Calculated properties

1. Mo2S3Se [P-3m1], +3% biaxial strain in the (0001) plane: PBE+D3(BJ) lattice strain Δd/d0 of the (0001) planes -1.014 %
2. Cr6B2Sn5 [Amm2]: DFT (PBE) enthalpy of formation 0.22 eV per atom
3. WMoSTe3 [P3m1], under uniaxial strain of +2% in the [1-100] direction: rVV10 volume 24.6 Å^3/atom
4. CoNiGeSi [P4mm], (100) biaxial strain, ε∥ = +3%, ε⊥ = 0: DFT (PBEsol) average nearest-neighbor distance ⟨dNN⟩ 2.407 Å, d_min(Co–first shell) 2.399 Å, maximum first-shell bond length around cobalt 2.778 Å
5. YZrTaV [Pmm2], on the lattice of ScZrTaV: DFT (PBEsol) N(E) within ~0.2 eV of EF 1.050 states/eV per atom, Fermi-surface average of vF 3.269 10⁵ m/s
6. MgCd2ZnTe4 [Cm], +1% biaxial strain in the (001) plane: PBE0@PBE theoretical direct gap Eg,dir 2.327 eV
7. Pt3Se4Te2 [P3m1]: optB88-vdW volume 23.4 Å^3/atom
8. 3R-molybdenum disulphide: PBE+D3(BJ) harmonic mean of the directional hole effective masses 0.686 m0 [measured: MoS2 (2H, P63/mmc): hole mass = 0.8 m_e (in the basal plane, 20 K, ARPES)]